Computed values

CuAu-ordered AlGaAs₂ (space group P4̄m2, no. 115), -1% uniaxial strain along [100]
functional: GFN1-xTB (tight binding)
mean atomic volume: 22.7 Å³/atom

BSb, freestanding sheet
functional: DFT-LDA
VBM depth below vacuum: 4.70 eV

hexagonal InGaO3 (space group P63/mmc), +1% biaxial strain in the (0001) plane
functional: GGA-PBEsol
cell parameter a: 3.362 Å
lattice parameter c: 11.95 Å
density: 6.604 g/cm3
mean nearest-neighbour (NN) spacing: 1.997 Å
shortest In nearest-neighbour distance: 2.199 Å
maximum first-shell bond length around indium: 2.199 Å
experimental value: unstrained InGaO3 (P63/mmc): a = 3.31, c = 12.039 Å (database record of J. Inorg. Nucl. Chem. 30)

Ga₂Al₂P₃As (space group R3m, no. 160)
functional: HSEsol
calculated energy band gap: 1.79 eV

CaSe₂ (space group I4/mmm, no. 139), +1% uniaxial strain along [001]
functional: PBE+D3(BJ)
mean atomic volume: 25.4 Å³/atom

ScGe₂SbTe₅ (space group P3m1, no. 156), -2.4% biaxial strain in the (0001) plane
functional: rVV10
reciprocal of the direction-averaged inverse hole effective mass: 0.157 mₑ
ΔE vs. the undeformed cell: 8.945 meV atom⁻¹
⟨σ∥⟩ (tension positive): -2.012 GPa

SrAuAs (space group P63/mmc), +3% biaxial strain in the (10-10) plane
functional: HSE06+D4
remark: doubtful: the step to a band edge, which was taken from another method's bands, may not hold here
calculated energy band gap: 0.00 eV

NbRu (space group P6̄m2, no. 187), on the lattice of MoRu
functional: MACE-MPA-0 (machine-learned potential)
remark: without LO-TO splitting
ω_max(Γ): 176 1/cm